Computed values

MnP-type PdSi [Pnma], -2.4% biaxial strain in the (100) plane / r2SCAN / volume: 14 Å³/atom; vs experimental value: unstrained PdSi (Pnma): volume = 14.51 Å³/atom (diffraction)
MgCd3Hg2Te6 [P3m1] / HISS+SOC / volume: 34 Å³/atom
NaAgCdGeSe4 [No. 82], +1% strain applied along the [100] axis / HSE06 / volume: 28 Å³/atom
AlBN2 [No. 6], under biaxial strain of +1.2% in the (100) plane / rev-vdW-DF2 / volume: 10 Å³/atom
Al8P4As3Sb [No. 156], -2.25% strain applied along the [11-20] axis / HSE06 / volume: 22 Å³/atom
B5N4As [I-4] / PET-MAD-S 1.6+D3(BJ) (machine-learned potential) / volume: 7 Å³/atom
CrB-type CaSi [Cmcm] / HSE06 / volume: 24 Å³/atom; vs experimental value: volume = 24.22 Å³/atom (diffraction)
ScRhNiCd [No. 216] / PET-OMat-S (machine-learned potential) / volume: 16 Å³/atom
Mg4CuGa [No. 97], under biaxial strain of -1.5% in the (100) plane / HSE06 / volume: 19 Å³/atom
rutile stannic oxide / rigid-ion Morse (force field) / volume: 12 Å³/atom; vs experimental value: volume = 11.91 Å³/atom (diffraction)
Ni2Ga2Al [No. 164], under biaxial strain of +1% in the (0001) plane / PBEsol / volume: 14 Å³/atom
Mg3IrAu2 [P4/mmm] / BEEF-vdW / volume: 17 Å³/atom
CuAg2 [Fmmm] / PBEsol (remark: doubtful: the cells may differ in a second way, such as a distortion that only some of them made, so their differences needn't come from the stated change) / volume: 15 Å³/atom
SnSi [No. 8] / GFN1-xTB (tight binding) / volume: 27 Å³/atom
CsTaF3 [No. 221] / PBEsol+D3(BJ)-ATM / volume: 16 Å³/atom
TiSnO4 [No. 65] / PET-MAD-S 1.6+D3(BJ) (machine-learned potential) / volume: 11 Å³/atom